DFT results

MEAM (force field) predicts that Pd (palladium) ((001) in-plane biaxial strain of -3%) has a volume of 14.5 Å3/atom. In experiments on unstrained Pd (Fm-3m), the volume is 14.71 Å³/atom (diffraction).

DFT-PBE predicts that hexagonal magnesium diboride has an elastic stiffness c13 of 39.35 GPa, an elastic stiffness c33 of 257.1 GPa, an elastic stiffness c44 of 68.15 GPa, a VRH Poisson's ratio of 0.188, a vL (polycrystal) of 10.71 km/s and a polycrystalline shear wave velocity of 6.641 km/s. Experiment gives it a Poisson's ratio of 0.181 (ceramic, resonant ultrasound spectroscopy).

DFT-PBE gives A-type lutetium(III) oxide a volume of 12.7 Å3/atom. When Lu2O3 (I213) is measured, the volume is 14.02 Å³/atom (diffraction).

DFT-PBE gives ordered BaZr₀.₅Ti₀.₅Se₃ [Pmm2] (6 GPa) a largest Zr–ligand distance in the first coordination shell of 2.603 angstrom and a volumetric change of -8.625 %.

DFT-PBE gives PbGe₇ [P3m1] (uniaxially strained by -1% along [0001]) a volume of 25.9 Å3/atom.

PET-OMAD-S+D3(BJ) (machine-learned potential) gives Bi2Sb2Se3STe2 [R3m] a bulk modulus K of 46 GPa.

DFT (LDA) predicts that NiSi (nickel monosilicide) [Pmmn] (uniaxially strained by +1.2% along [010]) has a density of states within about 0.2 eV of the Fermi energy of 0.266 states/eV per atom, a Fermi velocity averaged over the Fermi surface of 5.804 10⁵ m/s, an energy relative to the unstrained structure of 0.371 meV atom⁻¹ and a longitudinal stress in uniaxial tension (+) or compression (−) of 0.661 GPa.

DFT (LDA) predicts that Zr₃S₄ [Cmmm] has a volume of 18.4 Å3/atom.

SevenNet-0 (machine-learned potential) predicts that AuCuSn8 [C222] (+1% uniaxial strain along [010]) has a volume of 25.5 Å3/atom.

DFT-r2SCAN gives monoclinic HfO2 [P21/c] (-2.25% biaxial strain in the (001) plane) a volume of 11.1 Å3/atom. As measured, unstrained HfO2 (P21/c) has a volume of 11.53 Å³/atom (diffraction).

mBJ gives ordered Sc₀.₅Ga₀.₁₂₅Al₀.₃₇₅N [Pm] (remark: doubtful) a CBM effective mass of 0.40 m_e.

AM05 predicts that ordered Cd₀.₂₅Hg₀.₇₅S₀.₇₅Te₀.₂₅ [Pmm2] has a density of states within about 0.2 eV of the Fermi energy of 0.402 states/eV per atom.

PET-MAD-S 1.6 (machine-learned potential) gives ordered ZnSe₀.₅Te₀.₅ [R3m] ((0001) in-plane biaxial strain of -2%) an energy relative to the unstrained structure of 7.182 meV atom⁻¹ and an average in-plane stress (tensile positive) of -2.304 GPa.

DFT-r2SCAN predicts that Cr₃Si (trichromium silicide) [Pm3̄n] has a lattice parameter a of 4.472 angstrom, a density of 6.833 g/cc, an average nearest-neighbor distance ⟨dNN⟩ of 2.302 angstrom, a minimum first-shell coordination distance d_min of Cr of 2.236 angstrom and a largest Cr–ligand distance in the first coordination shell of 2.739 angstrom. When it is measured, a = 4.56 Å and the density is 6.52 g/cm³ (A15, pycnometric).

DFT-PBE gives TaGe [F4̄3m] a density of states within about 0.2 eV of the Fermi energy of 0.834 states/eV per atom, a Fermi velocity averaged over the Fermi surface of 3.771 10⁵ m/s, an elastic stiffness c11 of 104.9 GPa, an elastic stiffness c12 of 92.58 GPa and an elastic stiffness c44 of -12.33 GPa.

DFT-PBE gives Ga₄NP₃ [P4̄m2] (under +6.75% shear between [100] and [001]) an energy relative to the unstrained structure of 18.11 meV atom⁻¹ and a shear stress τ of 4.688 GPa.

HSE06@PBE gives K₃TeF [Pm3̄m] ((001) in-plane biaxial strain of +2.4%) a computed lowest direct band-gap energy E_dir of 3.117 eV.

PET-MAD-S 1.6+D3(BJ) (machine-learned potential) gives TlGa₃AlAs₅ [R3m] (remark: without LO-TO splitting) an ω_max(Γ) of 371 cm^-1.

DFT-PBE gives Pt₂Al₃ [P3̄m1] a lattice parameter a of 4.241 angstrom, a lattice parameter c of 5.228 angstrom, a density of 9.604 g/cc and an average nearest-neighbor distance ⟨dNN⟩ of 2.528 angstrom. Experimentally, it has a = 4.207, c = 5.173 Å (Ni2Al3 type, powder XRD with LaB6 standard). Experimentally, Pt2Al3 (phase not stated) has a density of 9.862 g/cm³ (phase stable below 1794 K, X-ray).

DFT-PBE predicts that an isolated sheet of TiSe₂ (titanium(IV) selenide) has a vacuum work function of 5.35 eV.

GFN1-xTB (tight binding) gives ordered Ga₀.₅Al₀.₅P [R3m] ((0001) in-plane biaxial strain of +3%) a volume of 22.9 Å3/atom.

MACE-MPA-0 (machine-learned potential) predicts that Co₆PdGaN₂ [P4/mmm] (remark: without LO-TO splitting) has an ω_max(Γ) of 498 cm^-1.

rev-vdW-DF2 predicts that TiSSe [P6̄m2] (P6̄m2 configuration, 50% heteroatomic pairs) has a relative energy taking the P6̄m2 atomic ordering with 0% unlike-species pairs as zero of -9.146 meV atom⁻¹.

DFT-PBE gives an isolated sheet of NiCl₂ (nickel dichloride) an electron affinity χ of 5.43 eV.